First-principles data

alpha-Li2IrO3 in C2/m, #12 / SCAN / formation energy from the elements -1.57 eV atom⁻¹
CsCl-type LuPd in Pm-3m, on the r2SCAN structure / RPA / cohesive energy E_coh 4.75 eV atom⁻¹
hexagonal V2CAs in P6_3/mmc, #194 / r²SCAN+rVV10 / cohesive energy E_coh 5.81 eV atom⁻¹
rhombohedral SbI3 / DFT (LDA) / formation energy from the elements -0.32 eV atom⁻¹ [observed: formation enthalpy -23 kcal/mol (BiI3 type, 298 K)]
cubic Ba4Ag3Ge20 in Pm-3n, #223 / revPBE+D3 / longitudinal elastic wave velocity 3.85 km/s / transverse sound velocity 1.95 km/s / Debye temperature 226 K [observed: Debye temperature 240 K (type-I clathrate, diffraction, single-crystal XRD ADPs)]
La3LuSe6 in Pnnm / vdW-DF2 / calculated lowest direct bandgap 0.77 eV [observed: band gap 1.26 eV (powder, diffuse reflectance)]
monoclinic Re4Si7 in Cm, #8, single point on the r2SCAN geometry / HISS / calculated lowest direct bandgap 0.58 eV [observed: ReSi1.75 (alloy, triclinic, P1): smallest direct gap 0.36 eV (298 K, optical measurements)]
hexagonal PtPb in P6_3/mmc, #194 / r²SCANh / formation energy from the elements -0.36 eV atom⁻¹ [observed: formation enthalpy -69.39 kJ/mol (high-temperature direct synthesis calorimetry)]